| formula | symmetry | system | method | remark | highest-frequency Γ mode without LO–TO splitting [cm^-1] | lab value |
|---|---|---|---|---|---|---|
| Ta₄Ti | R3̄m | -3.6% biaxial strain parallel to (0001), zero out-of-plane strain | HSE06 | without LO-TO splitting | 207 | - |
| SnGe₃S₂Se₂ | R3m | biaxially strained by -0.5% in the (0001) plane | PBEsol | without LO-TO splitting | 251 | - |
| MgRaPH | P3m1 | biaxially strained by +0.5% in the (0001) plane | r2SCAN | without LO-TO splitting | 1033 | - |
| InZnLaCa | F4̄3m | - | PBEsol | without LO-TO splitting | 166 | - |
| Ga₂CaO₄ | Cmcm | - | MACE-MPA-0 (machine-learned potential) | without LO-TO splitting | 650 | - |
| Ag₈Pd | I4/mmm | - | EAM (force field) | without LO-TO splitting | 158 | - |
| SnRhIrTi | I4̄m2 | - | HISS | without LO-TO splitting | 276 | - |
| Al₂CuAgO₄ | P6̄m2 | - | r2SCAN | without LO-TO splitting | 836 | - |
| InNi₂Ba₂ | R3̄m | at 2 gigapascals | PET-OMat-S (machine-learned potential) | without LO-TO splitting | 225 | - |
| D019 SnFe₃ | P6₃/mmc | +2.4% biaxial strain parallel to (0001), zero out-of-plane strain | MACE-MPA-0 (machine-learned potential) | without LO-TO splitting | 175 | - |
| ordered InP₀.₈Sb₀.₂ | I4̄m2 | - | r2SCAN | without LO-TO splitting | 321 | - |
| Al₂CaS₄ | R3̄m | - | PBEsol+D3(BJ) | without LO-TO splitting | 594 | - |
| La3Y3Zn3AlSn2 | Imm2 | on the lattice of La3Y3Zn3AlGa2 | r2SCAN | without LO-TO splitting | 249 | - |
| double perovskite Sr2AlTaO6 | Fm-3m | +2.4% uniaxial strain along [001] | HSE06 | without LO-TO splitting | 873 | - |
| CuCsSe | Cmcm | uniaxially strained by +1.2% along [100] | HSE06 | without LO-TO splitting | 325 | - |
| La2Ni3Ge | P-6m2 | -0.5% biaxial strain in the (0001) plane | r2SCAN | without LO-TO splitting | 247 | - |
| InCuO₂ | R3̄m | at the lattice parameters of CuTlO₂ | HISS | without LO-TO splitting | 638 | unstrained InCuO2 (3-layer polytype, R-3m): highest zone-centre phonon 678 cm⁻¹ (powder, Raman) |
| InGa3P3Sb | R3m | +1% biaxial strain in the (0001) plane, other dimensions held | GFN1-xTB (tight binding) | without LO-TO splitting | 346 | - |
| BaCaHg2Al2 | P-3m1 | - | SevenNet-l3i5 (machine-learned potential) | without LO-TO splitting | 191 | - |
| In₂CuCa | Cmcm | - | r2SCAN | without LO-TO splitting | 185 | - |
| LiAg₉ | P4/mmm | - | r2SCAN | without LO-TO splitting | 334 | - |
| MoWSi₂C₄ | P3m1 | uniaxially strained by -1% along [0001] | r2SCAN | without LO-TO splitting | 835 | - |
| MoSi2-type PdTi₂ | - | biaxially strained by +0.75% in the (110) plane | HSE06 | without LO-TO splitting | 323 | - |
| YLi₃As₂ | P3̄m1 | - | r2SCAN | without LO-TO splitting | 446 | - |
| ZnLiCsF₆ | P312 | - | r2SCAN | without LO-TO splitting | 485 | - |
| Zn₄PdCu₂ | I4/mmm | - | PBEsol | without LO-TO splitting | 262 | - |
| Mg₂CdS₂Se | R3m | at 4 gigapascals | HISS | without LO-TO splitting | 377 | - |
| InGaAl2N4 | I-4 | +3% biaxial strain in the (001) plane, other dimensions held | PBEsol | without LO-TO splitting | 648 | - |
| Pd₂WTi₃ | Cmmm | - | HSE06 | without LO-TO splitting | 268 | - |
| LiSc2TaO6 | R3 | - | r2SCAN | without LO-TO splitting | 749 | - |
| SnNb₂SSe₅ | P3m1 | - | r²SCAN+D3(BJ) | without LO-TO splitting | 348 | - |
| SnTlAlHgBr₄ | Cm | - | HSE06 | without LO-TO splitting | 194 | - |